Computed values

strontium sulfate in Cmcm, orthorhombic
functional: r²SCAN+U, scaled to measurement
energy of Mn²⁺'s emission from r2SCAN+U: 2.53 eV

CsS3Sc2 in P-3m1, trigonal
functional: LDA
volume: 21.2 Å³ per atom

TlGaTi4O10 in I4/m
functional: r2SCAN
energy of formation: -2.90 eV per atom

LiLuO2 in I4_1/amd, tetragonal, neutral oxygen vacancy
functional: r2SCAN
change of the net moment by a vacancy: 0.00 μB

V3(PO4)2 in Pca21, neutral V vacancy
functional: r²SCAN+U
change of the net moment by a vacancy: 1 μB

GePt2 in P-3, trigonal
functional: r2SCAN
energy of formation: -0.37 eV per atom

La3Tl in Pm-3m
functional: r2SCAN
volume: 32.7 Å³ per atom
experiment: volume 33.75 Å³/atom (diffraction)

phosphorus trioxide in P2_1/m, monoclinic
functional: r²SCAN+rVV10
density: 2.24 g/cm³
energy above competing phases: 209 meV/atom
cohesive energy: 4.74 eV/atom
experiment: density 2.136 g/cm³ (monoclinic, 293 K), cohesive energy 4393.7 kJ/mol (298 K)

BeMgTe2 in I-42d, tetragonal, antimony dopant on a tellurium site
functional: the study of a defect (r²SCAN+rVV10, against HSE06's band edges)
defect's formation energy in mid-gap, under the growth that favours it: 0.83 eV

pyrochlore yttrium dititanate
functional: r2SCAN
volume: 11.7 Å³ per atom
experiment: volume 11.70 Å³/atom (293 K, diffraction)

CaO8SrU2 in R-3m, rhombohedral
functional: r2SCAN
volume: 13.2 Å³ per atom

Cu2Hf in P6/mmm, hexagonal, (0001) slab
functional: r2SCAN
surface energy: 1.97 J/m²